Hf3CoNi2Al3 intermetallic (No. 189) by vdW-DF3-opt2 => V/N 15.3 Å³ per atom
Li3TbBi2 intermetallic (No. 164) by PBEsol => V/N 22.2 Å³ per atom; vs measured: volume 22.48 Å³/atom (200 K, diffraction)
lithium zinc cadmium nitride (Li8ZnCdN4) (No. 10) by PBEsol => V/N 10.5 Å³ per atom
Zr3TiNi4Ge4 (P-43m) by LDA => V/N 15.5 Å³ per atom
BaNiAuP (P4/nmm) by r2SCAN => V/N 21.7 Å³ per atom
KCaAs (P4/nmm) by PET-OMAD-S (machine-learned potential) => V/N 32.6 Å³ per atom
tantalum nickel arsenide (TaNi7As2) (No. 139) by MACE-MPA-0 (machine-learned potential) => V/N 13.2 Å³ per atom
Lu2TaNbO8 (C2) by SevenNet-l3i5 (machine-learned potential) => V/N 12.1 Å³ per atom
Ag2HgBr4 (silver tetrabromomercurate) (No. 121) by PBEsol => V/N 30.8 Å³ per atom
SrY2Ni4Ga2 intermetallic (No. 12) by r2SCAN => V/N 18.5 Å³ per atom
V6GaRh (Pm-3) by PBEsol => V/N 13.1 Å³ per atom
Mn2V2Cr3Ru (Pmmm) by PBEsol (remark: doubtful) => V/N 11.8 Å³ per atom
Ca2Pt2In (C2/c) by HSE06 => V/N 22.9 Å³ per atom
zirconium tin selenide (ZrSn2Se6) (No. 162) by HSE06+D3 => V/N 27.0 Å³ per atom
La5NS4 (No. 166) by r2SCAN+D3(BJ) => V/N 23.6 Å³ per atom
zirconium rhodium germanide (ZrRhGe) (No. 62) by PBEsol => V/N 16.4 Å³ per atom